[DFT-LDA] AlB2-type HfB₂, +0.8% axial strain in the [0001] direction: mean atomic volume = 10 Å³/atom [observed: unstrained HfB2 (P6/mmm): volume 9.90 Å³/atom (diffraction)]
[DFT (PBE)] Pt₄GeSi [P6̄m2, no. 187]: ΔH_f = -0.3 eV/atom